* rhombohedral Ti2PdTe3Se3 in R3, same cell size and shape as PdPt2Te3Se3: rVV10 (remark: without LO-TO splitting) top zone-centre optical mode 226 1/cm
* monoclinic H4SnP2F2 in C2/m: rVV10 (remark: without LO-TO splitting) top zone-centre optical mode 2400 1/cm
* rhombohedral Pd2CuSn4 in R-3m, (10-10) biaxial strain, ε_∥ = +1.6%, ε_⊥ = 0: MACE-MPA-0 (machine-learned potential) (remark: without LO-TO splitting) top zone-centre optical mode 175 1/cm
* trigonal Ca3Mg2Cu2As4 in P-3m1: PBEsol (remark: without LO-TO splitting) top zone-centre optical mode 303 1/cm
* orthorhombic V4C3O in Cmmm: PBEsol (remark: without LO-TO splitting) top zone-centre optical mode 819 1/cm
* monoclinic Sr6STeSe4 in C2/m, same cell size and shape as Ba6STeSe4: PBEsol (remark: without LO-TO splitting) top zone-centre optical mode 157 1/cm
* Ca2MoO5 in C2, at 3 GPa: PBEsol (remark: without LO-TO splitting) top zone-centre optical mode 805 1/cm
* NbCr2C2 in R-3m, +0.75% uniaxial strain along [1-100]: SevenNet-l3i5 (machine-learned potential) (remark: without LO-TO splitting) top zone-centre optical mode 687 1/cm
* triclinic ordered ReAs1.5P2.5 in P1: r²SCAN (remark: without LO-TO splitting) top zone-centre optical mode 481 1/cm
* tetragonal VFe2Ni in P4/mmm, under 2.5 GPa pressure: PBEsol (remark: doubtful; without LO-TO splitting) top zone-centre optical mode 306 1/cm
* tetragonal Li3VO4 in I-42m: LDA+U (remark: without LO-TO splitting) top zone-centre optical mode 839 1/cm; vs observed: Li3VO4 (Pmn21): highest zone-centre phonon 884 cm⁻¹ (powder, infrared absorption)
* tetragonal Rh6CuNiAl4 in I4/mmm, (100) biaxial strain, ε_∥ = -2.25%, ε_⊥ = 0: PET-OMat-S (machine-learned potential) (remark: without LO-TO splitting) top zone-centre optical mode 386 1/cm
* tetragonal ZrCl4 in I-42m, under 2 GPa pressure: LDA (remark: without LO-TO splitting) top zone-centre optical mode 427 1/cm
* tetragonal Fe3Rh4Ge in P4/mmm, under 8 GPa pressure: r²SCAN (remark: without LO-TO splitting) top zone-centre optical mode 290 1/cm
* rhombohedral KB2NbO6 in R-3: PBEsol (remark: without LO-TO splitting) top zone-centre optical mode 1212 1/cm
* cubic Ti2WPt in Fm-3m: PET-OMat-S (machine-learned potential) (remark: without LO-TO splitting) top zone-centre optical mode 265 1/cm